CSi4Sn (space group P3m1, #156), -3% biaxial strain in the (0001) plane | LDA | near-Fermi-level density of states (DOS, window half-width ≈ 0.4 eV) 0.243 states/eV per atom
C4H8N2O4 (space group C2/m), +2.4% shear strain between [100] and [010] | HSE06+BSE | binding energy of the lowest Q = 0 exciton 2.839 eV | EX (lowest bright state) 3.514 eV
K4NiPdS4 (space group C2/m), -3.6% biaxial strain in the (001) plane | PBEsol | E_strained − E_unstrained 12.23 meV atom⁻¹ | average in-plane normal stress (+ tensile, − compressive) -2.413 GPa
titanium platinum oxide (TiPtO4) (space group C2/m, #12) | SCAN+rVV10 | mh* (harmonic average over directions) 1.704 m₀ | relative energy vs. the Imm2 polymorph 180.5 meV atom⁻¹
ZrGe2 (zirconium digermanide) (space group P4/nmm, #129) | LDA (remark: doubtful: it includes the strain energy of another functional's geometry) | ΔEf -0.4 eV atom⁻¹
ordered Cd0.25Hg0.5Zn0.25Te (space group R3m, #160), on the lattice of PbHg2ZnTe4 | HSE06 | near-Fermi-level density of states (DOS, window half-width ≈ 0.2 eV) 0.406 states/eV per atom
intermetallic Au4CuIn (space group F-43m, #216) | PBEsol | mean atomic volume 19 Å^3/atom
barium indium copper sulfide (BaInCuS3) (space group Cmcm, #63) | PBEsol | median optical excitation energy 4.552 eV
C2CrN2Nb3 (space group P3m1, #156) | r2SCAN+rVV10 | calculated Eg 0.0 eV
intermetallic ZrPtAl (space group P-62m, #189) | PET-OMAD-S (machine-learned potential) | bulk modulus 150 GPa
CrSiTe3 (chromium silicon telluride) (space group R-3, #148) | PBE0 | largest single-site spin moment (m_max) 3.439 μ_B; vs experiment: ordered moment 2.8 μB (rhombohedral van der Waals layered, single crystal, for Cr, 2 K, isothermal magnetization)
intermetallic V3Ni2 (space group C2/c, #15) | HSE06 | ΔEf 0.0 eV atom⁻¹